DFT results

When LaCoIn2Te (space group P4/mmm) is calculated with r2SCAN+rVV10, the mean interband ε2 from 800 to 2500 nm is 7.9.
When ZnZr2Se4 (space group Fd-3m) is calculated with r2SCAN, the permittivity at 633 nm (ε1) is 5.3 and the permittivity at 633 nm (ε2) is 0.58.
When CoRu3 (space group P-6m2) is calculated with r2SCAN, the mean Bader basin volume (Co) is 11.0 Å³ and the mean Bader basin volume (Ru) is 13.6 Å³.
We ran r2SCAN+U on Cu2CoSiO5 (space group C2/m) and found that its mean spins with what they induce (Co) is 3 μB.
We ran r2SCAN on Cs2BaP4O12 (space group I-4) and found that its electron mass (in the ab plane) is 0.53 m_e and its electron mass (along c) is 0.56 m_e.
We ran r2SCAN on Sc6SnGe2S3 (space group C2/m) and found that its states at the Fermi level is 0.29 per eV per atom.
When CsTlPuCl6 (space group Cc) is calculated with r2SCAN+U, the net magnetic moment is 0.44 μB per atom.
We ran r2SCAN+U on Sr2Cu2TeO6Br2 (space group P21/c) and found that its volume is 17.8 Å³ per atom. When it is measured, the volume is 17.55 Å³/atom (291 K, diffraction).
We ran r2SCAN+rVV10 on InSe2 (space group C2/m) and found that its gap slope with pressure is -5.4 meV/GPa, its computed gap slope with log volume is 0.17 eV, its computed least direct gap slope with log volume is 3.45 eV and its hydrostatic bulk modulus is 30.7 GPa.
We ran r2SCAN+rVV10 on AuBiSb (space group P213) and found that its electrons per atom (filled shells, Sb 5s) is 1.8, its band centre from the Fermi level (filled shells, Sb 5s) is -9.22 eV, its electrons per atom (filled shells, Sb 5p) is 3.4 and its band centre from the Fermi level (filled shells, Sb 5p) is -3.15 eV.
When InPu2F8 (space group Cm) is calculated with r2SCAN+U, the states at the Fermi level is 0.77 per eV per atom.
When TiW7 (space group P4/mmm) is calculated with r2SCAN, the bulk modulus is 291 GPa.
When Ge2S3I2 (space group P-3) is calculated with r2SCAN+rVV10, the mean Bader charge (Ge) is 1.29 e, the mean Bader charge (S) is -0.70 e and the mean Bader charge (I) is -0.24 e.
We ran r2SCAN+rVV10 on nesquehonite (MgCO3·3H2O) and found that its elastic constant (C44) is 15.2 GPa, its elastic constant (C55) is 16.5 GPa, its elastic constant (C66) is 10.4 GPa, its elastic constant (C15) is 1.5 GPa, its elastic constant (C25) is 0.7 GPa and its elastic constant (C35) is 4.4 GPa.
When La8Ag2Ga (space group C2/m) is calculated with r2SCAN, the electrons per atom (filled shells, La 5d) is 2.3, the band centre from the Fermi level (filled shells, La 5d) is -1.13 eV, the electrons per atom (filled shells, La 4f) is 0.1, the band centre from the Fermi level (filled shells, La 4f) is -0.80 eV, the electrons per atom (filled shells, Ag 4d) is 9.7 and the band centre from the Fermi level (filled shells, Ag 4d) is -5.15 eV.
We ran HSE06 on RbLa2C6O6N6Cl (space group P63/m) and found that its computed band gap is 5.95 eV.